Simulation summary

ScCoPd in Imma / MACE-MPA-0 (machine-learned potential) / volume 16 Å³ per atom
β-Si3N4 in P63/m, at 9 GPa / DFT-PBEsol / volume 10 Å³ per atom [lab value: Si3N4 (P63/m) at ambient pressure: volume = 10.39 Å³/atom (200 K, diffraction)]
Fe1 Mo1 in R-3m / DFT-PBE (remark: not the ground state) / density of states within about 0.2 eV of the Fermi level 1.256 states/eV per atom / mean Fermi velocity 3.956 10⁵ m/s / spin polarisation near the Fermi level -15.14 % / largest spin moment on one atom 1.600 μB
Ag5CuSn2 in Pmm2, -3% uniaxial strain along [100] / DFT-PBE / density of states within about 0.2 eV of the Fermi level 0.286 states/eV per atom / energy relative to the unstrained cell 3.566 meV/atom / uniaxial stress, positive in tension -1.982 GPa
Al1 B2 N4 Y1 in R3m / PET-OMAD-S (machine-learned potential) / volume 9 Å³ per atom
C12 Cd1 Mg1 in P6/mmm / DFT-PBE (remark: doubtful: it relaxed to a cell whose proportions differ from the given one's by over 8%) / formation energy 0.1 eV per atom
F12 Li1 Mn5 in Cmmm / DFT-r2SCAN / net magnetic moment 1.3 μB per atom
HfMn3Fe3SiGe5 in P2 / DFT-r2SCAN / density of states within about 0.4 eV of the Fermi level 0.493 states/eV per atom / spin polarisation near the Fermi level 3.38 % / largest spin moment on one atom 2.676 μB
In5 P4 Sb1 in I-4m2, ε_[100] = +2%, uniaxial / DFT-PBEsol / lattice constant c 29.64 Å / density 4.984 g/cm³ / mean distance to the nearest neighbour 2.586 Å / shortest distance from Sb to its first shell of neighbours 2.761 Å / longest distance from Sb to its first shell of neighbours 2.767 Å / mean transverse strain -0.567 %
B2 C1 Th1 in R-3m / r²SCAN+SOC / volume 12 Å³ per atom
Hf1 O4 Ta1 in R-3m / DFT-PBE / lattice constant a 3.548 Å / lattice constant c 17.64 Å / density 10.97 g/cm³ / mean distance to the nearest neighbour 2.178 Å / shortest distance from Ta to its first shell of neighbours 2.173 Å / longest distance from Ta to its first shell of neighbours 2.181 Å
C1 Fe1 Mn2 Si1 in P4/mmm / TPSS / density of states within about 0.2 eV of the Fermi level 0.766 states/eV per atom / spin polarisation near the Fermi level -29.93 % / largest spin moment on one atom 1.089 μB